Within DFT-r2SCAN, BaV₂SiO₈ (P3̄, No. 147) is found to have an electronic permittivity of 3.60, an ionic permittivity of 6.78, a refractive index of 1.90, a birefringence of 0.056, a reflectance below the gap of 0.096 and an electronic polarisability of 18.4 Å³ per formula unit.

Mn(BF₄)₂ (Pnma, No. 62) was studied in DFT-HSE06, where its electronic permittivity equals 1.91, its refractive index equals 1.38, its birefringence equals 0.002, its reflectance below the gap equals 0.026 and its electronic polarisability equals 7.02 Å³ per formula unit.

CsICl2 (R-3m) was studied in DFT-HSE06, where its electronic permittivity equals 3.32, its refractive index equals 1.82, its birefringence equals 0.482, its reflectance below the gap equals 0.085 and its electronic polarisability equals 14.3 Å³ per formula unit. When it is measured, the refractive index is 1.611 (at 589 nm, in the basal plane, grain immersion in white light).

Within DFT-HSE06, NiSc₇Br₁₂ (R3̄, No. 148) is found to have an electronic permittivity of 5.88, a refractive index of 2.42, a birefringence of 0.255, a reflectance below the gap of 0.173 and an electronic polarisability of 76.5 Å³ per formula unit.